DFT results

According to DFT-PBE, Br4K2Pt (P4/mmm) has an atomic volume of 36.0 Å³/atom. According to DFT-PBE, SSm2Te2 (Ibam) has an atomic volume of 31.2 Å³/atom. According to DFT (r2SCAN), GeMn2Se4 (Pnma) has an atomic volume of 23.5 Å³/atom. Experiment gives it a volume of 23.35 Å³/atom (diffraction). According to DFT (r2SCAN), Ca2Ir2PtSi5 (Ibam) (spin-restricted) has an atomic volume of 16.8 Å³/atom.